* IrTe₂ (space group C2/m), (100) surface plane, t_film = 10.0 Å: WC D(E) averaged from about 0.2 eV below to about 0.2 eV above E_F 0.465 states/eV per atom
* rock-salt BaS, La atom occupying a Ba lattice site (La_Ba), 6.25% La substitution: r2SCAN (remark: doubtful) net spin magnetic moment per cell 0.151 μ_B, highest spin moment of any atom 0.012 μ_B
* SnSi3Ge4 (space group Pm), neutral Ge vacancy (next to 3 Ge and 1 Si), 32-atom cell: PBE average outward movement of the atoms coordinating the defect site -0.587 Å, displacement d_max of the most displaced host atom 2.111 Å
* Si2GeC (space group P-4m2): revPBE D(E) averaged from about 0.4 eV below to about 0.4 eV above E_F 0.180 states/eV per atom, ω_max(Γ) of the simulation cell 595.0 cm⁻¹
* ZnHg₄Te₅ (space group Cm), Sb atom occupying a Te lattice site (Sb_Te) (site 5 of 5), on 1 of 15 sublattice sites: SevenNet-l3i5 (machine-learned potential) substitution energy E_sub 0.31 eV
* Al₂PAs (space group R3m), (112̄0) surface plane, t_film = 5.9 Å: HSE06 theoretical smallest valence-to-conduction band gap at the same k-point 0.939 eV
* β-Sn₃N₄ (space group P6₃/m): r2SCAN (remark: doubtful: the gap is so narrow that the bands may be inverted) CBM effective mass 0.09 m0
* ZnGeSb₂ (space group P4̄m2), In atom occupying a Zn lattice site (In_Zn), on 1 of 8 sublattice sites: PBE D(E) averaged from about 0.4 eV below to about 0.4 eV above E_F 0.418 states/eV per atom
* CoMnGe₂ (space group P6/mmm): PBEsol D(E) averaged from about 0.4 eV below to about 0.4 eV above E_F 0.681 states/eV per atom, spin polarization near the Fermi level 13.32 %, highest spin moment of any atom 1.706 μ_B
* CuSi₂P₃ (space group P3m1), As atom occupying a P lattice site (As_P) (next to 4 Si), on 1 of 12 sublattice sites: PBE substitution energy E_sub 0.35 eV
* Ba2TiSnO6 (space group Amm2), neutral O vacancy (next to 2 Sn), 30-atom cell, from the pure elements: PBE (remark: doubtful: it includes the strain energy of another functional's geometry) defect formation enthalpy ΔH_f 3.58 eV
* Hg₂Sr₃ (space group P4/mbm), (100) surface plane, t_film = 4.6 Å: PBE surface energy σ 0.48 J m⁻²
* Ti3Ag (space group Pm-3m), (111) surface, 11.7 Å film: SevenNet-l3i5 (machine-learned potential) surface energy σ 1.00 J m⁻²
* GaSb: PET-OMat-S+D3(BJ) (machine-learned potential) E_form -0.09 eV per atom; vs lab value: formation enthalpy = -41.8 kJ/mol, or -0.217 eV/atom (298 K)
* BAs (space group Fmm2), 2D slab, 4 ML: rVV10 (remark: doubtful) cleavage energy 0.35 J m⁻²
* ScInO₃ (space group C2/m), (001) surface plane, t_film = 13.1 Å: MACE-MPA-0 (machine-learned potential) surface energy σ 0.76 J m⁻²
* gamma-InSe (space group R3m), sheet, 3 layers: PBEsol+D3(BJ) CBM depth below vacuum 4.58 eV; vs lab value: InSe (layered, R3m): electron affinity = 4.45 eV (few layers)
* CaMgH4 (space group P21/m), (001) surface, 12.0 Å film: PBEsol (remark: doubtful: it includes the strain energy of another functional's geometry) surface energy σ 0.33 J m⁻²
* ZrHf₃O₈ (space group Pmm2), neutral Hf monovacancy (V_Hf) (site 1 of 2), simulation box of 24 atoms: PBEsol (remark: doubtful) net spin magnetic moment per cell 1.923 μ_B
* GaVC2 (space group P63mc), Hg substituting for Ga, 12.5% Hg: PBEsol unit cell dimension a 3.335 Å, change in average atomic volume 1.676 %
* paraelectric SbSI (space group Pnma), Si substituting for Sb, 1 in 8: rev-vdW-DF2 substitution energy E_sub 0.76 eV
* α-AlCaF₅ (space group C2/c), Pb atom occupying an Al lattice site (Pb_Al), on 1 of 4 sublattice sites: MACE-MPA-0 (machine-learned potential) substitution energy E_sub 6.76 eV
* V₂Ta₂CN₃ (space group Fmm2): PBE (remark: doubtful) D(E) averaged from about 0.4 eV below to about 0.4 eV above E_F 0.418 states/eV per atom
* CdMgTe₂ (space group P4̄m2), S atom occupying a Te lattice site (S_Te), on 1 of 16 sublattice sites: PET-OMat-S (machine-learned potential) substitution energy E_sub -0.52 eV
* Bi₂AuAgBa₂ (space group P6̄m2), (112̄0) surface plane, t_film = 5.0 Å: PBEsol CBM depth below vacuum 2.39 eV
* Si3C (space group R-3m), P substituting for Si (next to 3 C), 16.7% P: r2SCAN D(E) averaged from about 0.4 eV below to about 0.4 eV above E_F 0.178 states/eV per atom
* Zr3N2O3 (space group Cmc21): HSE06@PBE theoretical width of the largest electronic gap close to E_F 4.244 eV, theoretical energy of the lowest unoccupied state relative to the highest occupied state 4.244 eV
* AlIn₄B₃Sb₄As₄ (space group Imm2): PBE D(E) averaged from about 0.4 eV below to about 0.4 eV above E_F 0.173 states/eV per atom
* SnPbS₂ (space group Amm2), 2D slab, 2 ML: rVV10 theoretical E_g 0.82 eV; vs lab value: bulk SnPbS2 (Pnma): optical gap = 1.05 eV
* BiSb3Se2Te4 (space group Cm), (010) surface, 8.4 Å film: LDA ionisation energy 5.27 eV
* ZnCd3Te2Se2 (space group Fmm2): PET-MAD-S 1.6 (machine-learned potential) B_0 44 GPa
* NiSi, (001) surface slab, approximately 11 Å thick: PBEsol unit cell dimension a 3.353 Å, unit cell dimension b 5.117 Å, mean NN distance 2.260 Å, thickness d from the bottommost to the topmost atom 9.570 Å